Calculated properties

DFT (r2SCAN) gives INiO6Rb (space group P312, no. 149) (P = 1.5 GPa) a volume of 15 Å³ per atom.

SG4 predicts that WRuCu (space group I4mm) has a volume of 14 Å³ per atom.

DFT (r2SCAN) gives Cs2SnBrCl3I2 (space group Amm2) a volume of 38 Å³ per atom.

r2SCAN+rVV10 predicts that Ni2SbZr (space group P6_3/mmc, no. 194) has a volume of 16 Å³ per atom.

r2SCAN+D3(BJ) gives Si2SSe3 (space group C2/m) (C2/m order with 0% unlike pairs) a volume of 27 Å³ per atom.

DFT (PBEsol) predicts that Li2CN2 (space group I4/mmm) has a volume of 12 Å³ per atom. When it is measured, the volume is 11.78 Å³/atom (diffraction).

DFT (r2SCAN) predicts that CoNi2PtSi4 (space group I4mm, no. 107) has a volume of 12 Å³ per atom.

DFT (r2SCAN) predicts that Al4AsN2Sb (space group Pmm2, no. 25) (+1% biaxial strain parallel to (100)) (remark: doubtful: the k-mesh, or the interpolation on it, may be too coarse) has a volume of 17 Å³ per atom.

r2SCAN+D3(BJ) gives AlGa3Se3Te (space group P3m1, no. 156) (P = 1 GPa) a volume of 25 Å³ per atom.

DFT (r2SCAN) predicts that Al2BaO6Zr (space group P2_1/c, no. 14) (P = 5 GPa) has a volume of 13 Å³ per atom.

CHGNet 0.3.0 (machine-learned potential) gives F4GeNi (space group Pmn2_1, no. 31) a volume of 14 Å³ per atom.

r2SCAN+rVV10 gives Ba3FeO9Ta2 (space group P-3m1, no. 164) (-3% biaxial strain parallel to (0001)) a volume of 13 Å³ per atom.

optB88-vdW predicts that ZnCl2 (space group R-3m) has a volume of 22 Å³ per atom. In the lab, ZnCl2 (P21/c) shows a volume of 25.10 Å³/atom (diffraction).

EAM (force field) gives Pd4Ag (space group R-3m) a volume of 15 Å³ per atom.

DFT (r2SCAN) predicts that MgBe2S3 (space group Cc) has a volume of 17 Å³ per atom.

r2SCAN+D3(BJ) gives AsSe (space group P21/c) (+2% uniaxial strain along [010]) a volume of 27 Å³ per atom. Experiment gives unstrained AsSe (P21/c) a volume of 26.63 Å³/atom (diffraction).

rVV10 predicts that GaIn7S3Se5 (space group P3m1, no. 156) has a volume of 29 Å³ per atom.

MACE-MPA-0 (machine-learned potential) gives cubic Cl6K2Re (ε_[001] = +1.5%, uniaxial) (remark: not the ground state) a volume of 29 Å³ per atom. Measurements on unstrained Cl6K2Re (Fm-3m) find a volume of 26.64 Å³/atom (diffraction).

DFT (r2SCAN) gives Al5As5GaSb (space group Pmm2, no. 25) a volume of 24 Å³ per atom.

DFT (r2SCAN) predicts that CaO4Ti2 (space group Cmcm, no. 63) has a volume of 11 Å³ per atom. When it is measured, the volume is 10.87 Å³/atom (diffraction).

HSEsol+SOC gives Lu3Zn4Si2 (space group P-62m) a volume of 18 Å³ per atom.

DFT (r2SCAN) gives Bi2O9Si3 (space group P6_3/m, no. 176) (-0.75% biaxial strain parallel to (10-10)) a volume of 14 Å³ per atom.

PET-OMAD-S (machine-learned potential) predicts that Pd3Au (space group Cmmm) has a volume of 15 Å³ per atom.

TPSS predicts that MgO (space group Pm-3m, no. 221) has a volume of 9 Å³ per atom. In experiments on MgO (Fm-3m), the volume is 9.44 Å³/atom (diffraction).

PET-OMat-S (machine-learned potential) gives AgGaHg2Te4 (space group I-42m, no. 121) (-1.5% biaxial strain parallel to (001)) a volume of 34 Å³ per atom.

HSE06+D3(BJ) gives C6H12N4O8Ge (space group P-1) (remark: doubtful: the cell isn't fully relaxed) a volume of 10 Å³ per atom.

DFT (r2SCAN) gives PdPtSi2 (space group Pmc2_1, no. 26) a volume of 15 Å³ per atom.

hybrid DFT (HSE06) predicts that GeO4Ti (space group I-4, no. 82) has a volume of 21 Å³ per atom.

MACE-MPA-0 (machine-learned potential) gives Ge3SeSnTe3 (space group R3m, no. 160) a volume of 29 Å³ per atom.

rev-vdW-DF2 predicts that AsS (space group P6_3mc, no. 186) has a volume of 24 Å³ per atom. Experimentally, AsS (P21/c) has a volume of 24.90 Å³/atom (293 K, diffraction).

DFT (PBEsol) predicts that Co4MoTi5 (space group P4/mmm, no. 123) has a volume of 13 Å³ per atom.

DFT (PBEsol) gives AgMnS2 (space group P6_3/mmc, no. 194) a volume of 17 Å³ per atom.